How well do first-principles methods describe BaZnPb (P63/mmc)?

Lattice constant a: calculated: DFT (r2SCAN) 4.82 Å | lab: 4.801 Å (diffraction)
Volume: calculated: DFT (r2SCAN) 33.02 Å³/atom; vdW-DF3-opt2 32.48 Å³/atom; DFT-PBE 33.85 Å³/atom; r2SCAN+rVV10 32.25 Å³/atom | lab: 32.34 Å³/atom (diffraction)
Lattice constant c: calculated: DFT (r2SCAN) 9.866 Å | lab: 9.722 Å (diffraction)